Simulation summary

With HSE06, we obtain for CaSi₂O₅ (P2₁/c, #14) a calculated band gap of 6.84 eV.
With HSE06, we obtain for Ca4PbS5 (I4/m) a calculated band gap of 2.75 eV.
Calculations on sulfur trioxide trimer (S₃O₉) (R3m, #160) with r²SCAN yield a calculated band gap of 6.22 eV.
With r²SCAN, we obtain for AgScHfO₄ (Pmc2₁, #26) a calculated band gap of 2.85 eV.
With r²SCAN, we obtain for boron arsenide (BAs) (P4₂/mnm, #136) a calculated band gap of 0.89 eV. In the lab, BAs (cubic (zinc blende), F-43m) shows a band gap of 1.82 eV (single crystal, 300 K, UV-visible absorption).
With r²SCAN, we obtain for NaLaTa₂O₇ (P4₁22, #91) a calculated band gap of 2.42 eV.
Calculations on Mg₈TiBe₈Sn₁₅P₃₂ (P-4, #81) with r2SCANh yield a calculated band gap of 1.77 eV.
With HSE06, we obtain for Sn₃O₂Br₂ (Cmcm, #63) a calculated band gap of 2.32 eV.
Calculations on cesium hydroxide (CsOH) (Pnna, #52) with HSE06 yield a calculated band gap of 4.08 eV.
Calculations on RbZn₃GaS₅ (C2/c, #15) with HSE06 yield a calculated band gap of 3.45 eV.
Calculations on KAgZrSeS2 (P21/m) with DD-RSH-CAM with spin-orbit coupling yield a calculated band gap of 1.46 eV.
With HSE06, we obtain for Cs₂NiTeS₂ (P2₁/m, #11) a calculated band gap of 2.07 eV.
Calculations on NaGe₃P₃ (Pnma, #62) with r2SCAN+rVV10 yield a calculated band gap of 0.31 eV. In experiments on NaGe3P3 (Pmc21), the optical gap is 2.06 eV (at an unstated temperature, by diffuse reflectance).
Calculations on Na2O (Fm-3m) with HSE06 yield a calculated band gap of 3.54 eV.
With HSE06, we obtain for CsAg (Fm-3m) a calculated band gap of 1.24 eV.
Calculations on Lu6Bi9MgTe24 (R3m) with r2SCAN+rVV10 yield a calculated band gap of 0.00 eV.
Calculations on CaLaGa3OS6 (P21) with HSE06 yield a calculated band gap of 3.84 eV.
Calculations on Ba₃ScTi₂O₉ (Cmcm, #63) with r2SCAN+U yield a calculated band gap of 0.58 eV.
With an optimally tuned hybrid with spin-orbit coupling, we obtain for Cu2BeSnS4 (I-4) a calculated band gap of 2.03 eV.
With evGW0, we obtain for scandium(III) sulfide (Sc₂S₃) (R-3m, #166) a calculated band gap of 3.36 eV. When Sc2S3 (Fddd) is measured, the band gap is 2.8 eV.
Calculations on AlIrTe₄ (P2/m, #10) with HSE06 yield a calculated band gap of 0.00 eV.
With HSE06, we obtain for ScAlSF4 (P4/mmm) a calculated band gap of 2.00 eV.
With r2SCAN+rVV10, we obtain for HgInGaSnP4 (I-4) a calculated band gap of 0.80 eV.
Calculations on ZrTa₂ (I4/mmm, #139) with r²SCAN yield a calculated band gap of 0.00 eV.